rocksalt lanthanum arsenide (Fm-3m)
functional: PET-OMAD-S (machine-learned potential)
bulk modulus: 75 GPa
lab value: bulk modulus = 92 GPa

NiCo2Fe (P4mm)
functional: PET-OMat-S (machine-learned potential)
bulk modulus: 165 GPa

Sc2TaNbO8 (Pnc2)
functional: MACE-MPA-0 (machine-learned potential)
bulk modulus: 186 GPa

HfGeN2 (P4/mmm)
functional: DFT (PBEsol)
bulk modulus: 205 GPa

LaNaPI (P4/mmm), constrained to the NaLaAsI lattice
functional: PBE+D3
bulk modulus: 40 GPa

Hf3Si3N8 (P31c)
functional: PET-OMAD-S (machine-learned potential)
bulk modulus: 161 GPa

beta-Ge3N4 (P63/m)
functional: PET-OMAD-S (machine-learned potential)
bulk modulus: 184 GPa
lab value: bulk modulus = 218 GPa (β)

La2AsO2 (I4/mmm)
functional: MACE-MPA-0 (machine-learned potential)
bulk modulus: 96 GPa

Ga2AlPAs2 (Imm2)
functional: DFT (PBE)
bulk modulus: 68 GPa

AlGaYN3 (Cm)
functional: DFT (PBE)
bulk modulus: 155 GPa

Al2Sc (Fd-3m), constrained to the DyAl2 lattice
functional: DFT (PBEsol)
bulk modulus: 59 GPa

HfGe2SiO8 (Cmm2)
functional: DFT-LDA
bulk modulus: 257 GPa

HfZrPb2O6 (P4/mmm), constrained to the Pb2ZrTiO6 lattice
functional: MACE-MPA-0 (machine-learned potential)
bulk modulus: 216 GPa

rocksalt hafnium mononitride
functional: DFT-LDA
bulk modulus: 310 GPa
lab value: bulk modulus = 306 GPa (rock salt)

ordered Sn0.75Si0.25 (P-4m2)
functional: DFT (PBEsol)
bulk modulus: 50 GPa

NbTiHfN3 (I4mm)
functional: PET-OMat-S (machine-learned potential)
bulk modulus: 259 GPa

TaWO4 (P-421m)
functional: PET-OMat-S (machine-learned potential)
remark: doubtful: it relaxed to a cell whose proportions differ from the given one's by over 8%
bulk modulus: 205 GPa

thallium calcium chloride (Pm-3m)
functional: MACE-MPA-0 (machine-learned potential)
bulk modulus: 24 GPa

ordered Ga0.8Al0.2N (Cm)
functional: GFN1-xTB (tight binding)
bulk modulus: 98 GPa

SnTi2NbO8 (Imm2)
functional: SevenNet-0 (machine-learned potential)
bulk modulus: 185 GPa

rock-salt TiN (Fm-3m)
functional: DFT (PBEsol)
bulk modulus: 302 GPa
lab value: bulk modulus = 318 GPa (rock-salt)

wurtzite BP (P63mc)
functional: MACE-MPA-0 (machine-learned potential)
bulk modulus: 146 GPa
lab value: BP (zinc blende, F-43m): bulk modulus = 173 GPa (elastic measurements)

Zn3SeTe2 (P63mc)
functional: SevenNet-l3i5 (machine-learned potential)
bulk modulus: 47 GPa

Ti5ZrN6 (C2/m)
functional: PET-OMat-S (machine-learned potential)
bulk modulus: 259 GPa

Al3P2As (I-4m2)
functional: WC
bulk modulus: 82 GPa

Lu2O3 (P-4m2)
functional: DFT (PBEsol)
bulk modulus: 125 GPa
lab value: Lu2O3 (Mn2O3 type, Ia-3): bulk modulus = 139.74 GPa (polycrystal, 293 K, adiabatic, 96% dense, resonance)

ordered Ga0.5Al0.5As (P3m1)
functional: DFT (PBE)
bulk modulus: 63 GPa

NbRuSr2O6 (P4/mmm)
functional: MACE-MPA-0 (machine-learned potential)
bulk modulus: 153 GPa

ordered Si0.5Ge0.5 (Pmm2)
functional: DFT-LDA
bulk modulus: 86 GPa

scandium aluminate (R-3), R3 atomic arrangement with 36% mixed pairs
functional: rigid-ion Morse (force field)
bulk modulus: 230 GPa
lab value: ScAlO3 (Pnma): bulk modulus = 218 GPa (isothermal equation of state from diffraction to 5.2 GPa)

ordered HgS0.25Se0.75 (P3m1)
functional: DFT (PBEsol)
bulk modulus: 53 GPa

beta-molybdenum disilicide (P6222)
functional: DFT (PBE)
bulk modulus: 207 GPa
lab value: MoSi2 (tetragonal, I4/mmm): bulk modulus = 193.5 GPa (sample density 6.041 g/cm3, about 97% dense)